enargite Cu₃AsS₄, +0.5% biaxial strain parallel to (001); HSE06; calculated smallest direct gap: 0.656 eV [expt.: unstrained Cu3AsS4 (Pmn21): smallest direct gap = 1.44 eV (optical and photocurrent spectra)]
Sb₂Se₂Te (space group R3̄m, #166), under biaxial strain of +2% in the (0001) plane, other dimensions fixed; LDA (remark: doubtful: the gap is so narrow that the bands may be crossed or inverted); calculated smallest direct gap: 0.105 eV